Computed values

With HSE06+D3, we obtain for a two-dimensional (2D) nanosheet of SnPt₂Se₆ (P3̄1m, no. 162) (1 monolayer) a valence band maximum below the vacuum level of 6.3 eV.
With r2SCAN, we obtain for an In-for-Sn substitution in ScAgSn (P6₃mc, no. 186) (sublattice concentration 1/12) a N(E) within ~0.4 eV of E_F of 0.232 states/eV per atom.
Calculations on a neutral Mg-on-Cr antisite (11-fold site) in MgCr₆P₄ (P6̄m2, no. 187) (33 atoms per supercell, pure elements as reference) with HSE06 (remark: doubtful: it includes the strain energy of another functional's geometry) yield a formation energy E_f of 0.1 eV.
With r2SCAN, we obtain for a neutral Li interstitial in LaOH (R-3m) (24-atom cell, from the pure elements) a formation energy E_f of 0.9 eV.
With HSE06, we obtain for a Co-for-Ni substitution in NiGa₅ (I4/mcm, no. 140) (sublattice concentration 1/4) (remark: doubtful) a N(E) within ~0.4 eV of E_F of 0.254 states/eV per atom.
With HSE06, we obtain for Rb₈Na₄BiAs₃ (Imm2, no. 44) a calculated E_gap of 0.5 eV.
With r2SCAN+SOC, we obtain for C40 TaSi₂ (112̄0) (3.2 Å slab) a calculated E_gap of 0.0 eV. Experiment gives bulk TaSi2 (P6422) a band gap of 0 eV (a metal, no gap).
Calculations on La₅Pb₂O₁₂ (C2/m, no. 12) with HSE06 yield a calculated E_gap of 0.0 eV.
Calculations on LaNi₄Zn₂ (I4/mmm, no. 139) with HSE06 yield a N(E) within ~0.2 eV of E_F of 0.410 states/eV per atom.
Calculations on TlCuBiCl₆ (100) (C2, no. 5) (13.8 Å slab) with r2SCAN+rVV10 yield a CBM depth below vacuum of 6.1 eV.
With vdW-DF3-opt2, we obtain for the (110) surface of SrCa2Al (P4/mmm) (5.3 Å film) a calculated E_gap of 0.0 eV.
Calculations on Cs₂IrFCl₅ (I4mm, no. 107) with r2SCAN yield a mean atomic volume of 30 Å^3/atom.
Calculations on a neutral Pd-on-Ni antisite (site 1 of 3) in Hf₂PdNi₃Al₂ (P4̄m2, no. 115) (32-atom host supercell) with HISS yield a N(E) within ~0.4 eV of E_F of 0.436 states/eV per atom.
With HISS, we obtain for Ti₂NbAl₅ (100) (I4/mmm, no. 139) (7.8 Å slab) a workfunction of 4.4 eV.
Calculations on Co substituting for Si (next to 4 Si) in GeSi2 (Pmna) (1 in 16) with r2SCAN yield a calculated ε(lowest unoccupied) − ε(highest occupied) of 0.000 eV.
With HSE06, we obtain for a W-for-Nb substitution (site 2 of 2) in Hf₂Nb₃C₅ (C2/m, no. 12) (sublattice concentration 1/9) a ΔE_sub of 1.7 eV.